Simulation summary

r²SCAN and r²SCAN+rVV10 run on C10H20CaN2O8S2 in P-1 finished: ε(0) = 3.9
r2SCAN run on RhAsO4 in I41md finished: ε(0) = 24.9
r²SCAN+rVV10 and HSE06 run on Ag(NO3)2 in P21/c finished: ε(0) = 6.3
r2SCAN run on Rb2CdP2O7 in P21/c finished: ε(0) = 5.9
r2SCAN run on RhAsSe in P213 finished: ε(0) = 22.5
r²SCAN+U and HSE06 run on Ni3Mo2O8(TeO3) in C2/m finished: ε(0) = 9.1
r2SCAN run on CaLa2SnO6 in R-3 finished: ε(0) = 28.4
r2SCAN run on MgZn2S3 in Cmc21 finished: ε(0) = 7.7
r2SCAN run on Pt2ZrO6 in P-31m finished: ε(0) = 18.2
r²SCAN+U and HSE06 run on GdCrO4 in I4122 finished: ε(0) = 13.7
r²SCAN+U and HSE06 run on Na3CrCl6 in P-31c finished: ε(0) = 5.2
r²SCAN and r²SCAN+rVV10 run on GaSb in P42/mnm (remark: has imaginary modes) finished: ε(0) = 14.5 [experiment: GaSb (zincblende, F-43m): static permittivity 15.7 (298 K)]
r²SCAN and r²SCAN+rVV10 run on Ag(C2H6N2S)(CN) in P-1 finished: ε(0) = 4.7
r²SCAN+U and HSE06 run on K2NaNiF6 in I4/mmm finished: ε(0) = 6.2
r2SCAN run on Ca3GaN3 in P63/m finished: ε(0) = 13.6
r2SCAN run on Al2CS in P-4m2 finished: ε(0) = 9.9
r2SCAN run on PbBAsO5 in P31 finished: ε(0) = 17.6
r2SCAN run on HgBeS2 in I-42d finished: ε(0) = 14.9
r²SCAN+U and HSE06 run on FeSiP3O11 in R-3c finished: ε(0) = 6.3
r2SCAN run on CsClO3 in R3m finished: ε(0) = 5.3
r²SCAN and r²SCAN+rVV10 run on BaLaAuTeSe2 in Cmcm finished: ε(0) = 16.0
r2SCAN run on CaAu2F8 in I422 finished: ε(0) = 4.7
r²SCAN and r²SCAN+rVV10 run on MgZnTe2 in Cm finished: ε(0) = 8.7
r²SCAN and HSE06 run on MnSc2S4 in C2/m finished: ε(0) = 17.5
r²SCAN+rVV10 and HSE06 run on Rb2Mn3Se4 in Ibam finished: ε(0) = 7.6
r²SCAN and r²SCAN+rVV10 run on SrGaAlTe4 in P4/nbm finished: ε(0) = 11.1
r2SCAN run on Zn3InAlO6 in R3m finished: ε(0) = 9.5
r²SCAN and r²SCAN+rVV10 run on Ba6Te5Se in C2/m finished: ε(0) = 11.5
r2SCAN run on CaAl4O7 in Pmn21 finished: ε(0) = 8.7 [experiment: CaAl4O7 (C2/c): static permittivity 8.45 (powder, microwave dielectric measurement)]
r2SCAN run on MgZn4Se5 in P3m1 finished: ε(0) = 8.8
r²SCAN and r²SCAN+rVV10 run on beta-Cu2HgI4 in I-42m finished: ε(0) = 9.2
r²SCAN and r²SCAN+rVV10 run on Ba4TeSe2S in Imma finished: ε(0) = 13.1